The neutral V_Ga defect in trigonal GaAlBAs₃ [P3m1] (24-atom cell, from the pure elements) was studied in SevenNet-l3i5 (machine-learned potential), where its energy of formation equals 1.71 eV.

Within DFT-PBE, the beta-MoB₂ (112̄0) surface (4.5 Å film) is found to have an electron work function of 4.87 eV.

the tetragonal Fe₄Ni (110) surface [I4/m] (13.5 Å film) was studied in DFT-PBE, where its electron work function equals 4.04 eV.

W3MoS4Se4 [Pm] was studied in r²SCAN+D3(BJ), where its mean interatomic distance between selenium and its 3 nearest neighbouring atoms equals 2.523 Å.

the wurtzite InN (101̄0) surface (12.4 Å film) was studied in DFT-PBE, where its CBM depth below vacuum equals 4.91 eV. Experiment gives InN (P63mc) an electron affinity of 5.7 eV.

Within r²SCAN0, the neutral V_C defect (site 4 of 5) in rhombohedral SnSi₄C₅ [R3m] (40-atom cell) is found to have a calculated maximum gap around the Fermi energy of 1.163 eV and a calculated E_gap (HOMO-LUMO) of 0.000 eV.

Within DFT-PBE, tetragonal Cs₂PbGeBr₆ [I4/m] is found to have a volume of 38.8 Å³/atom.

Within DFT (LDA), the neutral Reᵢ defect in hcp Re (36-atom cell) (remark: doubtful: the cell's symmetry or starting geometry may have kept it from a lower structure) is found to have a mean density of states in a window of roughly ±0.4 eV centred on E_F of 0.775 states/eV per atom.

A free-standing 2D crystal of Bi₂TaNbSe₈ was studied in hybrid DFT (HSE06), where its electron work function equals 5.58 eV.

Within DFT-PBE, Cl substituting for O (site 1 of 2) in KTaO3 [P4/mmm] (under -1% of biaxial strain in the (001) plane, 1 in 18) is found to have a calculated maximum gap around the Fermi energy of 2.279 eV and a calculated E_gap (HOMO-LUMO) of 0.000 eV. In experiments on undoped KTaO3 (Pm-3m), the band gap is 3.5 eV (powder, diffuse reflectance).

Within SevenNet-0+D3(BJ) (machine-learned potential), hexagonal WMo₃S₈ [P6̄m2] is found to have an elastic stiffness coefficient c44 of 15.21 GPa.

A (010)-oriented film of Ta₂AsP (about 8 Å thick ({100} on the underlying tetragonal axes), with Bi for the outermost As) was studied in rev-vdW-DF2, where its mean density of states in a window of roughly ±0.2 eV centred on E_F equals 0.436 states/eV per atom.

A neutral C vacancy (next to 6 Ti) in NbTi3C4 [R-3m] (32-atom cell, from the pure elements) was studied in DFT (LDA), where its energy of formation equals 0.93 eV.

orthorhombic Pb₃CdSn₂Te₄Se₂ [Cmmm] was studied in DFT (r2SCAN), where its calculated band gap equals 0.00 eV.

Within MACE-MPA-0 (machine-learned potential), the cubic MnZn (110) surface [Pm3̄m] (6.2 Å film) is found to have an E_surf of 1.40 J m-2.

the hexagonal Ti₃Sn (0001) surface (4.7 Å film) was studied in RPBE, where its electron work function equals 3.73 eV.

Within DFT-PBE, orthorhombic Nb₃WSi₈ [Immm] is found to have an a of 4.623 Å, a lattice constant b of 8.146 Å and a lattice constant c of 9.250 Å.

A neutral In vacancy (next to 3 As and 1 Sb) in In2GaAs2Sb [P3m1] (24-atom cell) was studied in DFT-PBEsol, where its average outward movement of the atoms coordinating the defect site equals -0.405 Å and its largest displacement magnitude among host-lattice atoms equals 0.636 Å.

the dhcp Co (0001) surface [P6₃/mmc] (6.0 Å film) was studied in DFT-PBE, where its net magnetic moment μ equals 1.73 Bohr magnetons per atom.

the hexagonal BaTl₂ (112̄0) surface [P6₃/mmc] (5.2 Å film) was studied in DFT-PBEsol, where its mean density of states in a window of roughly ±0.2 eV centred on E_F equals 1.220 states/eV per atom.

Within PBEsol+U, rhombohedral AsFeO₃ [R3m] is found to have a calculated maximum gap around the Fermi energy of 2.116 eV and a calculated E_gap (HOMO-LUMO) of 2.116 eV.

Within HSE06@PBE, the neutral Znᵢ defect in hexagonal ZnTe [P6₃mc] (36-atom cell) is found to have a calculated maximum gap around the Fermi energy of 0.661 eV and a calculated E_gap (HOMO-LUMO) of 0.661 eV. Experiment gives ZnTe (P63mc) a band gap of 2.3 eV (nanostructure, micro-photoluminescence of single nanowires at room temperature).

The Pb_Ge defect in monoclinic Ca₄GeN₄ [P2₁/c] (1 in 4) was studied in DFT-PBEsol, where its substitution energy E_sub equals 3.35 eV.

Within vdW-DF-cx, monoclinic Hf₂SiGeTe₈ [Cm] (remark: doubtful: it includes the strain energy of another functional's geometry) is found to have a mixing energy relative to HfGeTe₄ and HfSiTe₄ in the Cmc21 structure of 0.689 meV atom⁻¹.